DFT results

orthorhombic Cu1 Ti1 V1 (Cmmm, No. 65) by r2SCAN → volume 14 Å³ per atom
Li2KICl2 (I-42m) by LDA → volume 25 Å³ per atom
Si7Ge2Sn5 (R3m), at 1 GPa by GFN1-xTB (tight binding) → volume 26 Å³ per atom
orthorhombic Al1 As3 Ga4 N2 (Imm2, No. 44) by PBEsol → volume 17 Å³ per atom
orthorhombic As6 Mo1 Ta2 (C222, No. 21) by mBEEF → volume 16 Å³ per atom
PbZrO3 (P21/m), -1.2% uniaxial strain along [010] by r2SCAN → volume 14 Å³ per atom [measured: unstrained PbZrO3 (Pbam): volume 14.25 Å³/atom (300 K, diffraction)]
trigonal C1 Hf6 N2 (P-31m, No. 162) by PBEsol → volume 15 Å³ per atom
tetragonal Ta1 W5 (P4/mmm, No. 123), -2% (001) biaxial strain by SG4 → volume 16 Å³ per atom
Cu2ZnSi2 (C2/m), -2% biaxial strain in the (001) plane by HSE06 → volume 15 Å³ per atom
triclinic C9H11NS3 (P1, No. 1) by r2SCAN+rVV10 → volume 11 Å³ per atom
EuCuSF (P4/nmm) by PET-OMat-S (machine-learned potential) → volume 17 Å³ per atom [measured: volume 16.85 Å³/atom (diffraction)]
tetragonal Ba1 Co1 Rh1 Sn2 (P4/nmm, No. 129) by PBEsol → volume 22 Å³ per atom
tetragonal Ca1 Mn1 P2 W1 (I-4m2, No. 119), [100] axis strained uniaxially by -2% by r2SCAN (remark: doubtful) → volume 18 Å³ per atom
Hf2Zr2CN3 (P3m1), -1.5% biaxial strain in the (0001) plane by PBEsol → volume 12 Å³ per atom
cubic Ba2 Fe1 Pt1 Zn6 (Fm-3m, No. 225), P = 8 GPa by r2SCAN → volume 20 Å³ per atom
trigonal S1 Se5 Te4 Ti5 (P3m1, No. 156) by rev-vdW-DF2 → volume 23 Å³ per atom
cubic lanthanum titanium trioxide (Pm-3m, No. 221), P = 8 GPa by PBEsol → volume 11 Å³ per atom [measured: LaTiO3 (Pm-3m) at ambient pressure: volume 12.05 Å³/atom (diffraction)]
orthorhombic Mn1 Pd2 (Cmcm, No. 63) by PBEsol (remark: not the ground state) → volume 14 Å³ per atom
orthorhombic Al1 B3 Ga4 N8 (Pmm2, No. 25) by PET-OMat-S (machine-learned potential) → volume 9 Å³ per atom
Ti2CN (P3m1) by r2SCAN → volume 10 Å³ per atom
cubic Ga1 H6 Sb1 (Fm-3m, No. 225) by SevenNet-0 (machine-learned potential) → volume 10 Å³ per atom
LaInCu2Te4 (P2/m) by PBEsol → volume 28 Å³ per atom
hexagonal vanadium monoselenide (VSe) (P63/mmc, No. 194), [1-100] axis strained uniaxially by +0.8% by r2SCAN (remark: not the ground state) → volume 19 Å³ per atom [measured: unstrained VSe (P63/mmc): volume 16.59 Å³/atom (diffraction)]
tetragonal Ru1 V7 (I4/mmm, No. 139) by PET-OMat-S (machine-learned potential) → volume 13 Å³ per atom